First-principles data

* Zn₃SSeTe (space group Imm2, No. 44), (100) facet, 6.1 Å slab: HSE06@PBE computed minimum direct band gap 2.395 eV
* bismuth selenoiodide (space group P2₁/m, No. 11): LAK computed minimum direct band gap 2.068 eV; vs expt.: BiSeI (Pnma): smallest direct gap 1.39 eV (film, room-temperature photoluminescence peak)
* Pb₃S₂Br₂, thin (001)-oriented layer, ca. 8 Å thick, in the ordered crystal's own setting, outermost Br sites occupied by Cl: WC computed minimum direct band gap 1.734 eV
* BaSnS3 (space group Pnma), (010) surface, 5.9 Å film: HSEsol computed minimum direct band gap 2.855 eV
* H₄NI (space group P4/nmm, No. 129), atomically thin sheet, layer count 2: LDA computed minimum direct band gap 4.202 eV
* PdSeI2 (space group P-1), (100) surface, 12.3 Å film: HSE06 computed minimum direct band gap 0.686 eV
* InGaAl₃As₅ (space group Cm, No. 8): r2SCAN-L computed minimum direct band gap 1.378 eV
* BaMgH₄ (space group Cmcm, No. 63): r²SCAN computed minimum direct band gap 3.138 eV
* CdZnS₂ (space group P4̄m2, No. 115): PBEsol computed minimum direct band gap 1.370 eV
* Sc₂BiSbTe₆ (space group Pm, No. 6), atomically thin sheet, layer number N = 1: rev-vdW-DF2 computed minimum direct band gap 1.177 eV
* Ca₂AuO₂Br (space group R3̄m, No. 166), (112̄0) facet, 5.7 Å slab: HISS+SOC computed minimum direct band gap 3.602 eV
* InGaS₂ (space group P2₁/m, No. 11), (100) facet, 12.7 Å slab: rVV10 computed minimum direct band gap 1.387 eV
* KYTe₂ (space group R3̄m, No. 166), (101̄0) facet, 7.7 Å slab: SCAN+rVV10 computed minimum direct band gap 1.238 eV
* beta-silver gallium oxide, (100) facet, 8.2 Å slab: r²SCAN computed minimum direct band gap 0.844 eV; vs expt.: bulk AgGaO2 (β, cristobalite structure, Pna21): band gap 2.18 eV
* bismuth oxysulfide (space group Pnnm, No. 58), (100) facet, 7.6 Å slab: HSE06 computed minimum direct band gap 2.616 eV
* ZnTiO3 (space group Cmc21), (110) surface, 11.8 Å film: OFR2 computed minimum direct band gap 2.971 eV; vs expt.: bulk ZnTiO3 (R-3): band gap 3.1 eV
* InGaAl2O6 (space group C2/c): HSE12s+SOC computed minimum direct band gap 3.890 eV
* Cs₂YbCl₄ (space group I4/mmm, No. 139), (100) facet, 10.6 Å slab: HSE06 (remark: doubtful) computed minimum direct band gap 2.651 eV
* ZrSn2SSe5 (space group Cm): r2SCAN+D3(BJ) computed minimum direct band gap 0.759 eV
* HfTiSSe₃ (space group C2/m, No. 12), atomically thin sheet, layer count 2: HSE06+D3 computed minimum direct band gap 0.674 eV
* Hg3Zn2SeTe4 (space group Imm2), (010) surface, 6.6 Å film: HSE06 computed minimum direct band gap 1.541 eV
* GaAlAsSb (space group Pmm2, No. 25): LDA computed minimum direct band gap 0.328 eV
* Rb₅Cl₄I (space group I4/mmm, No. 139), (100) facet, 9.6 Å slab: r²SCAN computed minimum direct band gap 3.810 eV
* orthorhombic zinc germanium nitride (space group Pna2₁, No. 33), (010) facet, 12.8 Å slab: vdW-DF-cx computed minimum direct band gap 1.739 eV; vs expt.: bulk ZnGeN2 (Pna21): band gap 3.2 eV